Q: What does MACE-MPA-0 (machine-learned potential) give for Mo1 Ni1 Pt2 [P4/mmm, No. 123] (remark: without LO-TO splitting)?
A: The top optical phonon is 184 cm-1.

Q: What does MACE-MPA-0 (machine-learned potential) give for Hf1 Pt3 [Pm-3m, No. 221] (in the unit cell of VPt3) (remark: without LO-TO splitting)?
A: The top optical phonon is 205 cm-1.

Q: What does GGA-PBEsol give for Cu2 In1 Pt1 [I-4m2, No. 119] (remark: without LO-TO splitting)?
A: The top optical phonon is 199 cm-1.

Task: estimate the PET-MAD-S 1.6 (machine-learned potential) result for Mo1 Ru1 Ta1 V1 [P4mm, No. 99] (+0.5% (100) biaxial strain) (remark: without LO-TO splitting).
Answer: top optical phonon 273 cm-1

Q: What does GGA-PBEsol give for Ga2BP3 [P3m1] (remark: without LO-TO splitting)?
A: The top optical phonon is 718 cm-1.

Q: What does HSE give for Zn5STe4 [I-4] (remark: without LO-TO splitting)?
A: The top optical phonon is 277 cm-1.

Q: What does HSE give for Ca1 Ge2 O5 [P-1, No. 2] (-1% (100) biaxial strain) (remark: without LO-TO splitting)?
A: The top optical phonon is 905 cm-1.

Q: What does PET-OMat-S (machine-learned potential) give for Cu1 Si1 Sr1 [P6_3/mmc, No. 194] (remark: without LO-TO splitting)?
A: The top optical phonon is 280 cm-1.

Q: What does HISS give for K1 O2 Rb5 Te1 [P4/mmm, No. 123] (remark: without LO-TO splitting)?
A: The top optical phonon is 318 cm-1.

Task: estimate the HSE result for Pb2 S1 Se2 Sn2 Te1 [Cm, No. 8] (uniaxial [010] strain of -1.6%) (remark: doubtful: the cells may differ in a second way, such as a distortion that only some of them made, so their differences needn't come from the stated change; without LO-TO splitting).
Answer: top optical phonon 179 cm-1

Q: What does HSE06+D3(BJ) give for Hf1 S6 Sn2 [R-3, No. 148] (at 2 GPa) (remark: without LO-TO splitting)?
A: The top optical phonon is 352 cm-1.

Q: What does GGA-PBEsol give for S7 Se1 Zn8 [P3m1, No. 156] (remark: without LO-TO splitting)?
A: The top optical phonon is 337 cm-1.

Q: What does GGA-PBEsol give for Al4 As1 P3 [P-4m2, No. 115] (+2% (001) biaxial strain, out-of-plane dimension fixed) (remark: without LO-TO splitting)?
A: The top optical phonon is 437 cm-1.

Task: estimate the r²SCAN result for Ge1 Mn1 [P2_13, No. 198] (at 15 GPa) (remark: without LO-TO splitting).
Answer: top optical phonon 345 cm-1

Task: estimate the GGA-PBEsol result for Li1 Nb1 O6 Sc2 [R3, No. 146] (+4.5% (0001) biaxial strain, out-of-plane dimension fixed) (remark: without LO-TO splitting).
Answer: top optical phonon 682 cm-1

Q: What does r²SCAN give for CaZn2Si2 [I4/mmm] (remark: without LO-TO splitting)?
A: The top optical phonon is 460 cm-1.

Q: What does GGA-PBEsol give for C2 Zr3 [P-3m1, No. 164] (+1.5% (11-20) biaxial strain, out-of-plane dimension fixed) (remark: without LO-TO splitting)?
A: The top optical phonon is 563 cm-1.

Q: What does GGA-PBEsol give for Hf1 Nb2 [P-6m2, No. 187] (remark: without LO-TO splitting)?
A: The top optical phonon is 194 cm-1.

Task: estimate the MACE-MPA-0 (machine-learned potential) result for Cu1 Mg1 Sr1 Zn1 [R3m, No. 160] (remark: without LO-TO splitting).
Answer: top optical phonon 259 cm-1

Task: estimate the PET-OMat-S (machine-learned potential) result for Cs4BeBi2 [R-3m] (remark: without LO-TO splitting).
Answer: top optical phonon 622 cm-1

Task: estimate the vdW-DF3-opt2 result for rhombohedral Sb (remark: without LO-TO splitting).
Answer: top optical phonon 146 cm-1
When it is measured, the highest zone-centre phonon is 150 cm⁻¹ (at room temperature, by Raman spectroscopy, on crystalline antimony of 99.999% purity).

Q: What does r²SCAN give for Ga2 S2 Te1 [I4_1md, No. 109] (uniaxial [100] strain of +3%) (remark: without LO-TO splitting)?
A: The top optical phonon is 380 cm-1.

Task: estimate the r²SCAN result for As3 Cu2 P1 Y2 Zn2 [Cm, No. 8] (+2% (001) biaxial strain, out-of-plane dimension fixed) (remark: without LO-TO splitting).
Answer: top optical phonon 271 cm-1

Q: What does PET-OMAD-S (machine-learned potential) give for Nb5Si [Cmmm] (remark: without LO-TO splitting)?
A: The top optical phonon is 285 cm-1.